Computed values

At the PBEsol level, a neutral Fe-on-Mn antisite in MnFeSi2 [P4/mmm] (32-atom cell, from the pure elements) shows a formation energy of -0.4 eV.
At the PET-OMAD-S (machine-learned potential) level, Ag₃Al₇ [C2/m] shows a volume of 16 Å³/atom.
At the HSE06 level, a neutral Pd-on-Rh antisite defect (next to 2 Pd and 10 Rh) in Rh₈Pd [I4/mmm] (27-atom cell, Rh-rich) (remark: doubtful: it includes the strain energy of another functional's geometry) shows a formation energy of -0.1 eV.
At the PBEsol level, Sn2Ge4TeS5 [Pm] shows a mean distance from Te to its 3 nearest neighbours of 2.823 Å and a mean distance from S to its 3 nearest neighbours of 2.493 Å.
According to HISS+SOC, the (11-20) surface of Au2SnSb [R3m] (6.2 Å film) has a work function of 4.6 eV.
According to PET-MAD-S 1.6 (machine-learned potential), Au4Li2Pd [Immm] has a transverse speed of sound in a polycrystal of 1.382 km/s and an elastic Debye temperature of 184.2 K.
At the r2SCAN+D3(BJ) level, a neutral Sc vacancy (site 1 of 2) in Sc₂H₂ClBr₃ [P3m1] (32-atom cell) shows a theoretical gap between filled and empty levels of 0.943 eV.
At the PBEsol level, Mg₂Zn₄S₅Se [P1] shows a hole mass (harmonic mean over directions) of 0.467 m_e and an energy of mixing from Zn6S5Se and Mg6S5Se in the R3 structure of 5.508 meV/atom.
At the HSE06 level, NbTa₄Mo [P-1] shows a volume of 18 Å³/atom.
According to r²SCAN, Mn3Fe8Si5 [Pm-3m] has a lattice constant a of 5.528 Å.
At the r²SCAN level, the (100) surface of MoPtNi2 [I-4m2] (7.3 Å film) shows a theoretical band gap of 0.0 eV.
According to r²SCAN, the (0 0 1) surface plane of tetragonal cerium orthoniobate (5.6 Å film) has a largest spin moment on one atom of 0.951 μB.
According to HSE06, Tl₂CrF₆ [P-3m1] has a largest spin moment on one atom of 2.027 μB.
At the PBEsol level, Cu₂NiSn [P4/nmm] shows a volume of 13 Å³/atom. In the lab, Cu2NiSn (Fm-3m) shows a volume of 13.26 Å³/atom (diffraction).
According to HSE06, a neutral N vacancy (next to 3 Al and 1 In) in In₃Al₄N₇ [Imm2] (28-atom cell) has a theoretical widest gap near the Fermi level of 1.862 eV and a theoretical gap between filled and empty levels of 0.000 eV.
At the optB88-vdW level, a neutral O vacancy (3-fold site) in Ba₂BiNbO₆ [R3] (30-atom cell, from the pure elements) (remark: doubtful: it includes the strain energy of another functional's geometry) shows a formation energy of 4.0 eV.